Crystal; Space group; Case; measured; Method; Remark; Result
SnSi5; Imm2; P = 1 GPa; -; MACE-MPA-0 (machine-learned potential); -; lowest zone-center optical phonon frequency (negative if imaginary) 104.2 1/cm
rhombohedral lanthanum aluminate; -; P = 6 GPa; LaAlO3 (perovskite, R-3c) at ambient pressure: electronic permittivity 4.51 (single crystal, FTIR reflectivity with factorized TO-LO fit); PBEsol; -; "lowest zone-center optical phonon frequency (negative if imaginary) 28.58 1/cm; ⟨ε∞⟩ 4.771"
CoTiNi2Ge4; Pm; -; -; PET-OMat-S (machine-learned potential); -; lowest zone-center optical phonon frequency (negative if imaginary) 79.19 1/cm
3R-molybdenum diselenide; R3m; -; -; GFN1-xTB (tight binding); doubtful: it relaxed to a cell whose proportions differ from the given one's by over 8%; lowest zone-center optical phonon frequency (negative if imaginary) 131.3 1/cm
Ba2MnFeO6; P4/mmm; -; -; PET-OMat-S (machine-learned potential); -; lowest zone-center optical phonon frequency (negative if imaginary) 102.8 1/cm
MgCoO2; Pmn21; -; -; MACE-MPA-0 (machine-learned potential); not the ground state; lowest zone-center optical phonon frequency (negative if imaginary) 98.99 1/cm
CuAu-I Al0.5Ga0.5As; -; -; -; PBE; -; lowest zone-center optical phonon frequency (negative if imaginary) 86.19 1/cm
AuAsZr2O6; P4/mmm; -; -; MACE-MPA-0 (machine-learned potential); -; lowest zone-center optical phonon frequency (negative if imaginary) -296.1 1/cm
ordered Sn0.25Si0.75; Fmm2; -; -; LDA; -; lowest zone-center optical phonon frequency (negative if imaginary) 98.41 1/cm
TaReMoP3; Amm2; -; -; PET-OMat-S (machine-learned potential); -; lowest zone-center optical phonon frequency (negative if imaginary) 73.99 1/cm
CrSO6; P4mm; -; -; PET-OMAD-S (machine-learned potential); -; lowest zone-center optical phonon frequency (negative if imaginary) -245.2 1/cm
germanium carbide; -; two-dimensional crystal, εxx = +1.6%, other strain components zero, x ∥ shortest lattice vector; -; GFN1-xTB (tight binding); -; lowest zone-center optical phonon frequency (negative if imaginary) 236.5 1/cm